r2SCAN+U run on NiFe4Ti3O12 (space group P1) finished: ρ = 4.96 g/cm^3, energy above the lowest-energy combination of other phases = 37 meV/atom
PBE+U run on Mn3Br5 (space group Pm, #6) (remark: the magnetic order is undecided) finished: net magnetic moment μ = 0.62 μB/atom
r²SCAN run on K2O (space group P4/n, #85), spin polarization neglected finished: ΔH_f = -1.14 eV/atom; vs measured: K2O (Fm-3m): formation enthalpy -361.5 kJ/mol (298 K)
GGA-PBE run on NdRu2Ga2B (space group P4/mmm, #123) finished: ΔH_f = -0.59 eV/atom
r2SCAN+rVV10 run on ThTe3 (space group P21/m, #11) finished: ΔH_f = -1.14 eV/atom
r2SCAN+U run on CrThO3 (space group Pnma, #62) finished: ΔH_f = -3.15 eV/atom
r²SCAN run on NaGaSn5 (space group C2, #5) finished: ΔH_f = -0.09 eV/atom
r²SCAN run on CoB4 (space group Pnnm) finished: largest local moment = 0.94 μB, μ_0M = 0.38 T, absolute DOS spin polarization at E_F = 31 %, energy advantage of parallel spin alignment over the best alternative arrangement = 12 meV per magnetic atom
r2SCAN+rVV10 run on NaLaTc2O6 (space group Pmc21, #26) finished: volume = 11.9 Å^3/atom
r²SCAN run on RhTaO4 (space group Cmmm, #65) finished: net magnetic moment μ = 0.00 μB/atom
GGA-PBE run on FeGa3 (space group P42/mnm) finished: volume = 16.1 Å^3/atom; vs measured: volume 16.07 Å³/atom (diffraction)
r2SCAN+rVV10 run on La(CN2)I (space group P21/m, #11) finished: ρ = 5.10 g/cm^3, cohesive energy = 5.76 eV/atom